Calculated properties

Calculations on tetragonal cadmium indium tin bromide CdIn2SnBr6 (P4mm) with r2SCAN+rVV10 yield a closest Cd–Br contact distance of 2.60 Å, a closest Sn–Br contact distance of 2.74 Å and a closest In–Br contact distance of 3.33 Å.
Calculations on Sc5Nb2C5 (C2/m) with r2SCAN yield a mean Bader charge on scandium atoms of 1.57 e, a mean Bader charge on niobium atoms of 1.34 e and a mean Bader charge on carbon atoms of -2.11 e.
Calculations on tetragonal triiron boride (I-4) with r2SCAN yield a logarithmic derivative of the magnetic moment with respect to volume of 0.80 and a bulk modulus −V(∂P/∂V) of 203 GPa.
Calculations on SnSb2Te4 (Cmcm) with r2SCAN+rVV10 yield an average volume per atom of 32.9 Å3/atom. In the lab, SnSb2Te4 (R-3m) shows a volume of 31.94 Å³/atom (diffraction).